Computed values

MACE-MPA-0 (machine-learned potential) gives LaTiPb [P6₃/mmc] a volume of 25.8 Å^3/atom.
RPBE gives MnWSb2 [P-3m1] a Fermi-level density of states of 1.363 states/eV per atom and a maximum local spin moment of 3.116 μB.
PBE predicts that anatase titanium dioxide has a volume of 11.7 Å^3/atom. Experiment gives it a volume of 11.36 Å³/atom (diffraction).
PBE+U gives Ba₆ZnV₂O₁₂ [C2/m] an enthalpy of formation of -2.83 eV per atom.
PET-OMat-S+D3(BJ) (machine-learned potential) gives MoSeTe [P6̄m2] (-4.5% isotropic strain within the (0001) plane) a volume of 20.4 Å^3/atom.
RPBE predicts that alpha-cobalt (initially HCP) (remark: doubtful) has a Fermi-surface average of v_F of 3.406 10⁵ m/s.
LDA predicts that hieratite (potassium hexafluorosilicate) (uniaxial strain ε = -1.5% along [111]) has a calculated band gap of 7.83 eV. In experiments on unstrained K2SiF6 (Fm-3m), the optical gap is 9.6 eV (powder, 7.3 K, exciton peak in synchrotron VUV luminescence excitation spectrum).
r2SCAN gives rock-salt tin antimonide [Fm3̄m] (uniaxial strain ε = -1% along [001]) a lowest ω_opt(Γ) (< 0 if imaginary) of 62.75 cm-1.
PBE+D3(BJ) predicts that SnSSe [P3m1] (+1.6% biaxial strain in the (0001) plane) has a volume of 24.5 Å^3/atom.
MACE-MPA-0+D3(BJ) (machine-learned potential) predicts that B1 rubidium fluoride has a polycrystalline longitudinal sound velocity of 3.370 km/s, a S-wave velocity of the polycrystalline material of 1.869 km/s and a θ_D from elastic constants of 219.8 K. In experiments on it, the longitudinal speed of sound is 3.416 km/s (rock salt, 295 K, Hill average of single-crystal constants, ultrasonic pulse), the transverse speed of sound is 1.828 km/s (rock salt, 295 K, Hill average of single-crystal constants, ultrasonic pulse) and the Debye temperature is 212 K (NaCl structure, 298 K, from elastic constants).
PBE+D3(BJ) predicts that CdMgBr₂I₂ [Pmm2] has a lowest ω_opt(Γ) (< 0 if imaginary) of 26.57 cm-1, an orientationally averaged electronic relative permittivity ε_r,∞ of 3.763 and a polarization-averaged long-wavelength refractive index of 1.940.
MACE-MPA-0+D3(BJ) (machine-learned potential) predicts that TiSiO4 [F-43m] has a polycrystalline longitudinal sound velocity of 8.686 km/s, a S-wave velocity of the polycrystalline material of 3.729 km/s and a θ_D from elastic constants of 456.7 K.
rev-vdW-DF2 predicts that Sn₃GeO₄ [C2/m] (uniaxial strain ε = +1.5% along [001]) has a calculated E_g^dir of 0.573 eV.
HSE06@PBE gives B1 lead sulfide a calculated E_g^dir of 0.812 eV. In experiments on it, the smallest direct gap is 0.41 eV (rocksalt, 300 K, direct).
revPBE gives zinc-blende SiGe [F-43m] a calculated band gap of 0.68 eV. In experiments on Si0.5Ge0.5 (alloy, amorphous), the optical gap is 1.45 eV (film, hydrogenated a-Si,Ge:H, about 50 at.% Ge, glow discharge, Tauc plot).
PBE+D3(BJ) gives W2S3Te [Pmc21] a unit-cell edge length a of 3.239 Å, a unit cell dimension b of 5.569 Å, a length of lattice vector c of 12.80 Å, a D_calc of 8.506 g cm⁻³, an average distance from each atom to its closest neighbor of 2.458 Å and a minimum first-shell distance around S of 2.401 Å.
PBE gives Sr₂TiRuO₆ [P4/mmm] (sheared by +3% between the [100] and [001] axes) an average distance from each atom to its closest neighbor of 2.116 Å, a minimum first-shell distance around Sr of 2.735 Å and a longest Sr–neighbour distance in the first coordination sphere of 2.875 Å.
PBE gives RhPt₂Al [P3m1] (pressurized to 10 GPa) a calculated band gap of 0.00 eV.
revTPSS gives In₂PAs [P4̄m2] (+2.4% isotropic strain within the (001) plane) a lowest ω_opt(Γ) (< 0 if imaginary) of 52.42 cm-1.
PBEsol gives Sc₂SnSiO₇ [Cm] a m_e* of 0.61 m0.
PBE predicts that SiGe3O8 [C2] (+2% uniaxial strain along [010]) has a calculated band gap of 3.88 eV.
PBE predicts that ilmenite cadmium metastannate [R3̄] has an enthalpy of formation of -1.40 eV per atom.
SevenNet-l3i5 (machine-learned potential) gives B27 iron monoboride (+1.2% isotropic strain within the (001) plane) a volume of 8.1 Å^3/atom. Measurements on unstrained FeB (Pnma) find a volume of 8.23 Å³/atom (300 K, diffraction).
GFN1-xTB (tight binding) predicts that Ge₃Si [R3m] has a calculated band gap of 0.21 eV.
PBEsol predicts that SrZrO3 [Pm-3m] (at 5 GPa) has a lowest ω_opt(Γ) (< 0 if imaginary) of -75.74 cm-1.
PBE predicts that TaNbSe₃ [P2₁/m] (uniaxial strain ε = -3% along [010]) has a longest Ta–neighbour distance in the first coordination sphere of 2.739 Å and an average transverse strain of 0.694 %.
HSE06+D3(BJ) predicts that a sheet of In5GaTe2Se4 (+3% biaxial strain in its plane) (remark: doubtful) has an ionisation energy of 6.19 eV.
WC predicts that LaY₃N₄ [Cmmm] (+1% isotropic strain within the (001) plane) (remark: doubtful: the gap is so narrow that the bands may be crossed or inverted) has a calculated E_g^dir of 0.119 eV.
PET-MAD-S 1.6 (machine-learned potential) predicts that ZnI2O6 [P21] (-1.5% biaxial strain in the (001) plane) has a volume of 14.3 Å^3/atom.
LDA gives GaIn2P2As [P3m1] a unit-cell edge length a of 4.067 Å, a length of lattice vector c of 9.969 Å, a D_calc of 5.072 g cm⁻³ and an average distance from each atom to its closest neighbor of 2.442 Å.
MACE-MPA-0 (machine-learned potential) gives CrCuSeTe [P3m1] (remark: without LO-TO splitting) a highest-frequency Γ mode without LO–TO splitting of 187 cm-1.
PBEsol gives Fe₂SSe [P6̄m2] (pressurized to 4 GPa) a (V − V_0)/V_0 of -2.069 %.